Simulation summary

## CsCl-type LiPd, under biaxial strain of +2% in the (111) plane
PET-MAD-S 1.6 (machine-learned potential) results
volume: 13 Å3/atom
experimental value: unstrained LiPd (Pm-3m): volume 13.19 Å³/atom (diffraction)

## Cu3Au-type Pd3Sn, under biaxial strain of -0.75% in the (111) plane
HSE06 results
volume: 16 Å3/atom
experimental value: unstrained Pd3Sn (Pm-3m): volume 15.71 Å³/atom (diffraction)

## As1 Au1 P1 in P3m1, no. 156
r2SCAN results
volume: 18 Å3/atom

## Na1 S2 Se1 Tl1 in Cc, no. 9
PET-MAD-S 1.6 (machine-learned potential) results
volume: 27 Å3/atom

## As1 B4 P2 Sb1 in P-4m2, no. 115, -3% [001] uniaxial strain
r2SCAN results
volume: 13 Å3/atom

## strontium indate in P21/m, no. 11
SevenNet-0 (machine-learned potential) results
volume: 15 Å3/atom
experimental value: SrIn2O4 (Pnma): volume 13.10 Å³/atom (diffraction)

## Lu1 Mg1 N1 O1 in P4/mmm, no. 123, under biaxial strain of +1% in the (110) plane
rev-vdW-DF2 results
volume: 12 Å3/atom

## C1 Mo2 N2 Ti1 in P3m1, no. 156
r2SCAN results
volume: 10 Å3/atom

## Cs2 I6 Po1 in I4/m, no. 87, under biaxial strain of +1.5% in the (001) plane
PBEsol results
volume: 45 Å3/atom
experimental value: unstrained Cs2 I6 Po1 (Fm-3m): volume 45.52 Å³/atom (diffraction)

## scandium nickel germanide (Sc2Ni2Ge) in Immm, no. 71, under biaxial strain of +1% in the (010) plane
HSE06 results
volume: 16 Å3/atom

## Be2 O1 Te1 in P-4m2, no. 115
PBEsol results
volume: 13 Å3/atom

## palladium gold nitride (PdAu3N) in Pm-3m, no. 221
OFR2 results
volume: 15 Å3/atom

## Nb-V-Mo compound NbVMo2 in Imm2, no. 44
r2SCAN results
volume: 16 Å3/atom

## yttrium tantalum germanide (YTaGe) in P4/nmm, no. 129
vdW-DF-cx results
volume: 21 Å3/atom

## HfFeGa5 in P4/mmm, -2.4% uniaxial strain along [100]
MS-B86bl results
volume: 16 Å3/atom

## In2 S2 Te1 in R3m, no. 160
r2SCAN+rVV10 results
volume: 25 Å3/atom

## Ba1 Br1 Ca1 P1 in R-3m, no. 166
PBEsol results
volume: 32 Å3/atom

## Ge1 O4 Ti1 in Cc, no. 9, under biaxial strain of +1% in the (100) plane
PBEsol results
volume: 21 Å3/atom

## Al2 Ir3 Mn3 Ta3 Tl1 in Imm2, no. 44, under biaxial strain of -2.25% in the (001) plane
PBEsol results
volume: 14 Å3/atom

## Ag2CdGeTe2Se2 in C2, -1.5% biaxial strain in the (100) plane
PBEsol results
volume: 28 Å3/atom

## TaRuRhNi in Pmmm
LDA results
volume: 13 Å3/atom

## ordered W0.8Mo0.2 in Fmmm, no. 69, +1.6% [010] uniaxial strain
PET-OMAD-S (machine-learned potential) results
volume: 16 Å3/atom

## palladium platinum antimonide (PdPtSb2) in P-3m1, no. 164
r2SCAN results
volume: 21 Å3/atom

## Ba4MgTe5 in I4/mmm
PET-OMat-S (machine-learned potential) results
volume: 42 Å3/atom